Within DFT (PBEsol), RbNaZnS2 [C2/c, monoclinic] is found to have a conduction-band effective mass of 0.26 m0.
Within r2SCAN+D3(BJ)-ATM+SOC, ordered Ga0.2Al0.8P0.2As0.8 [Imm2, orthorhombic] is found to have a formation energy from the elements of -0.59 eV per atom.
Ti6Al2O [Fm-3m] was studied in DFT (PBEsol) (remark: without LO-TO splitting), where its ω_max(Γ) equals 503 cm^-1.
RbCd4P2As [R-3m, rhombohedral] was studied in PBEsol+D3(BJ), where its formation energy from the elements equals -0.16 eV per atom.
Within r2SCAN+D3(BJ), scheelite-type yttrium vanadate (under biaxial strain of -3% in the (100) plane) is found to have a mean atomic volume of 11.3 A^3/atom. Experimentally, unstrained YVO4 (I41/amd) has a volume of 13.28 Å³/atom (diffraction).
ordered Cs0.5Rb1.5KAs [P3m1, trigonal] (-2% axial strain in the [0001] direction) was studied in DFT (r2SCAN), where its a-axis length equals 5.923 Å, its cell parameter along the c axis equals 10.83 Å, its ρ_calc equals 3.115 g cm⁻³, its mean nearest-neighbour (NN) spacing equals 3.501 Å, its shortest As nearest-neighbour distance equals 3.420 Å and its maximum distance from As to its first-shell neighbors equals 3.887 Å.
antifluorite dilithium telluride was studied in DFT (PBEsol), where its static dielectric constant κ equals 8.3.
Within rMS-RPBEl, Zr2Ir3Cd2 [R-3m] (+2.4% uniaxial strain along [1-100]) is found to have a theoretical energy band gap of 0.00 eV.
Sr2SiF8 [C2/m] was studied in r2SCAN+D4, where its mean atomic volume equals 14.0 A^3/atom.
alpha-Ti [P63/mmc] (-1.2% biaxial strain in the (10-10) plane) was studied in DFT (r2SCAN), where its cell parameter along the c axis equals 4.579 Å, its ρ_calc equals 4.657 g cm⁻³, its mean nearest-neighbour (NN) spacing equals 2.835 Å, its shortest Ti nearest-neighbour distance equals 2.835 Å, its maximum distance from Ti to its first-shell neighbors equals 2.951 Å and its relative change in the (10-10) interplanar spacing equals 1.071 %. Measurements on unstrained Ti (P63/mmc) find a = 2.95, c = 4.686 Å. Measurements on unstrained Ti (α (hcp), P63/mmc) find a density of 4.54 g/cm³ (293 K).
Within SOGGA, ZrTa [P4/nmm, tetragonal] (remark: without LO-TO splitting) is found to have an ω_max(Γ) of 188 cm^-1.
Within DFT (LDA), ordered Cd0.5Zn0.5Se0.5Te0.5 [R3m, rhombohedral] is found to have a mean atomic volume of 26.8 A^3/atom.
Within r2SCAN+D3(BJ)-ATM, HgZnCdSe3 [Cc] (+2% uniaxial strain along [010]) is found to have a mean atomic volume of 26.6 A^3/atom.
Rb2LiRhBr6 [P-3m1] (+2% uniaxial strain along [11-20]) was studied in DD-r2SCANH, where its theoretical energy band gap equals 4.27 eV.
Fe2CoIr6 [P-31m, trigonal] (under biaxial strain of +4.5% in the (0001) plane) was studied in hybrid DFT (HSE06) (remark: doubtful: the cell isn't fully relaxed), where its theoretical energy band gap equals 0.00 eV.
cobalt digermanide [P-62m, hexagonal] was studied in mTASK, where its magnetization M equals 0.32 μ_B/atom.